First-principles data

| Compound | Space group | Case | Theory | Remark | Result | lab value |
|---|---|---|---|---|---|---|
| Ca$_{2}$InN | P2$_{1}$/m | substitutional sulfur impurity at the nitrogen site ($\mathrm{S_{N}}$), 1 in 8 | LDA | - | D(E) averaged from about 0.4 eV below to about 0.4 eV above E$_{F}$ 0.258 states/eV per atom | - |
| MgGe2O5 | P-1 | - | r2SCAN | - | E$_{form}$ -2.16 eV atom⁻¹ | - |
| Sb2SSeTe | Pm, no. 6 | two-dimensional crystal, 1 layer | PBE+D3(BJ) | - | avg. NN distance r$_{NN}$ 2.757 angstrom; vertical height h between the lowest and highest atoms 7.326 angstrom; lattice parameter a 4.040 angstrom; lattice parameter b 6.984 angstrom | - |
| LiCu3 | I4/mmm | neutral Cu vacancy (site 2 of 2), 32-atom cell, Li-rich | PBEsol | - | defect formation energy 1.02 eV | - |
| GeSb2S2Te2 | R3m | - | rVV10 | - | m$_{h}$* (harmonic average over directions) 0.390 mₑ | - |
| FeSi-type OsSi | P2$_{1}$3 | (0 0 1) surface, 9.5 Å film | PET-OMat-S (machine-learned potential) | - | surface energy σ 2.59 J/m^2 | - |
| Zr$_{2}$Ir | I4/mcm | (1 0 1) surface, 6.4 Å film | PET-MAD-S 1.6 (machine-learned potential) | - | surface energy σ 1.97 J/m^2 | - |
| PtMo$_{3}$Se$_{8}$ | Pmm2 | neutral vacancy on the molybdenum sublattice ($\mathrm{V_{Mo}}$) (site 2 of 3), 24-atom cell, from the pure elements | rVV10 | - | defect formation energy 2.00 eV | - |
| zinc-blende InP | F$\bar{4}$3m | (1 1 0) surface, 8.3 Å film | PBE | doubtful: it includes the strain energy of another functional's geometry | surface energy σ 0.61 J/m^2 | surface energy 0.86 J/m² ((110) face, fracture surface energy) |
| PtSb$_{2}$ | P$\bar{3}$m1 | (10$\bar{1}$0) surface, 3.5 Å film | PBE+D3(BJ)-ATM+SOC | - | work function φ 4.71 eV | - |
| β-Si$_{3}$N$_{4}$ | - | (0001) surface, 7.2 Å film | PBEsol+D3(BJ) | doubtful: it includes the strain energy of another functional's geometry | surface energy σ 3.44 J/m^2 | Si3N4 (phase not stated): mean surface energy 1.8 J/m² (powder, clean, not oxidised) |
| ordered Ga$_{0.2}$Al$_{0.8}$P | Imm2 | (1 0 0) surface, 7.7 Å film | LDA | - | E$_{vac}$ − E$_{VBM}$ 5.82 eV | - |
| In2Si2O7 | C2/m | - | SevenNet-l3i5+D3(BJ) (machine-learned potential) | - | volume 12.2 Å³/atom | volume 11.89 Å³/atom (300 K, diffraction) |
| Zn7InS8 | P3m1 | middle pair | PBE | doubtful: the moment doesn't fit the electron count, so bands are partly filled on this k-mesh | total magnetization of the cell 1.106 μ_B; largest local spin magnetic moment μ$_{spin}$ 0.164 μ_B | - |
| Al$_{6}$C$_{3}$SeS$_{2}$ | P31m | (10$\bar{1}$0) surface, 10.4 Å film | PBEsol | - | avg. NN distance r$_{NN}$ 2.016 angstrom; vertical distance between the film's topmost and bottommost nuclei 9.221 angstrom; shortest interatomic distance d$_{min}$ 1.835 angstrom | - |
| RbFe$_{2}$As$_{2}$ | I4/mmm | (1 0 1) surface, 7.2 Å film | PBEsol | - | magnetization M 0.63 μ_B/atom | - |
| HfGeSn$_{4}$N$_{8}$ | Pm | - | HSEsol | doubtful: it includes the strain energy of another functional's geometry | excess enthalpy over a mechanical mixture of P21/m GeSn$_{2}$N$_{4}$ and P21/m HfSn$_{2}$N$_{4}$ 29.45 meV/atom | - |
| KRbAu2 | Fm-3m | (110) surface, 11.6 Å film | r²SCAN+rVV10 | - | electron affinity χ 2.61 eV | - |
| NaCl-type HfC | - | - | AM05 | - | volume 12.2 Å³/atom | - |
| ordered ZnS$_{0.8}$Se$_{0.2}$ | R3m | - | optB88-vdW | - | m$_{h}$* (harmonic average over directions) 0.394 mₑ | - |
| HfZrTi2N2 | Cmmm | - | PBEsol | - | E$_{form}$ -1.40 eV atom⁻¹ | - |
| AlVC$_{2}$ | P6$_{3}$mc | (10$\bar{1}$0) surface, 14.2 Å film | HSE06 | doubtful: the step to a band edge, which was taken from another method's bands, may not hold here | calculated energy gap 0.40 eV | - |
| C49 TiSi$_{2}$ | Cmcm | (0 0 1) surface, 8.8 Å film | r2SCAN | doubtful: it includes the strain energy of another functional's geometry | surface energy σ 1.66 J/m^2 | - |
| HfZrRu$_{2}$Sb$_{2}$ | R3m | (11$\bar{2}$0) surface, 6.6 Å film | PBE | doubtful: it includes the strain energy of another functional's geometry | surface energy σ 1.48 J/m^2 | - |
| HfZrSn$_{2}$O$_{8}$ | P222 | - | PBE | - | mean Sn–neighbor distance (4 nearest neighbors) 2.021 angstrom | - |
| ordered Si$_{0.5}$Ge$_{0.5}$ | Iba2 | - | PET-OMAD-S (machine-learned potential) | - | E$_{form}$ 0.13 eV atom⁻¹ | - |
| Pt2S2SeTe | Pm | neutral Se interstitial, 24-atom cell, from the pure elements | r2SCAN | doubtful: it includes the strain energy of another functional's geometry | defect formation energy 3.21 eV | - |
| cubic diamond (C) | - | - | r²SCAN+rVV10 | - | calculated energy gap 4.28 eV | band gap 5.4 eV (diamond, 0 K) |
| CoNi$_{2}$S$_{4}$ | I4$_{1}$/amd | neutral carbon interstitial defect ($\mathrm{C_{i}}$), 28-atom cell | PBEsol | - | D(E) averaged from about 0.4 eV below to about 0.4 eV above E$_{F}$ 0.562 states/eV per atom | - |
| wurtzite CdO | P63mc | (10-10) surface, 15.5 Å film | HSE06 | - | E$_{vac}$ − E$_{VBM}$ 6.26 eV | - |
| IrNiGe$_{2}$ | P2$_{1}$/m | (0 1 0) surface, 7.2 Å film | PW91 | - | surface energy σ 1.64 J/m^2 | - |
| TiReSi | P31m | substitutional silver impurity at the rhenium site ($\mathrm{Ag_{Re}}$), 1 in 9 | AM05 | - | D(E) averaged from about 0.4 eV below to about 0.4 eV above E$_{F}$ 0.346 states/eV per atom | - |